Computed values

At the r2SCAN meta-GGA level, BaH₂ (Pnma, orthorhombic) shows a cell parameter a of 6.839 Å, a b lattice parameter of 4.160 Å and a unit cell dimension c of 7.901 Å. Measurements on it find a = 6.792, b = 4.168, c = 7.858 Å (diffraction, on the paper's own axes).

According to optB88-vdW, Th2S3 (Pnma) has a cell parameter a of 10.904 Å, a b lattice parameter of 3.938 Å and a unit cell dimension c of 10.937 Å. Measurements on Th2S3 (Pnma) find a = 10.99, b = 3.96, c = 10.85 Å (diffraction, on the paper's own axes).

According to DFT (PBEsol), Ba₃Tb₂P₄S₁₆ (Pbcn, orthorhombic) has a cell parameter a of 18.923 Å, a b lattice parameter of 10.204 Å and a unit cell dimension c of 12.530 Å. As measured, it has a = 19.113, b = 10.261, c = 12.616 Å (293 K, diffraction, on the paper's own axes).

At the MS2 level, AlB2-type ZrB₂ shows a cell parameter a of 3.148 Å and a unit cell dimension c of 3.556 Å. Measurements on it find a = 3.169, c = 3.53 Å.

According to DFT-LDA, cubic NbC has a cell parameter a of 4.427 Å. As measured, it has a = 4.469 Å (NaCl type, 293 K).

According to optB86b-vdW, Heusler Ni₂ZrSn has a cell parameter a of 6.269 Å. Experimentally, it has a = 6.266 Å (diffraction).

According to HSEsol, tetragonal Mo₅Si₃ has a cell parameter a of 9.558 Å and a unit cell dimension c of 4.836 Å. In the lab, Mo5Si3 (I4/mcm) shows a = 9.642, c = 4.905 Å (W5Si3 type).

At the MS2 level, beta-LiGaO₂ shows a cell parameter a of 5.394 Å, a b lattice parameter of 6.348 Å and a unit cell dimension c of 5.010 Å. As measured, LiGaO2 (Pna21) has a = 5.406, c = 5.013 Å (on the paper's own axes).

At the r2SCAN meta-GGA level, CsCdAuS₂ (Cmme, orthorhombic) shows a cell parameter a of 6.669 Å, a b lattice parameter of 14.118 Å and a unit cell dimension c of 6.115 Å. In experiments on CsCdAuS2 (Cmme), a = 6.583, b = 14.055, c = 6.037 Å (diffraction, on the paper's own axes).

At the BLYP level, skutterudite CoAs₃ shows a cell parameter a of 8.446 Å. In the lab, it shows a = 8.204 Å.

According to MS2, Tl₃VS₄ (I4̄3m, cubic) has a cell parameter a of 7.539 Å. Experimentally, it has a = 7.51 Å.

At the RPBE level, cubic double perovskite Ba₂YbTaO₆ shows a cell parameter a of 8.549 Å. When Ba2YbTaO6 (Fm-3m) is measured, a = 8.39 Å (diffraction).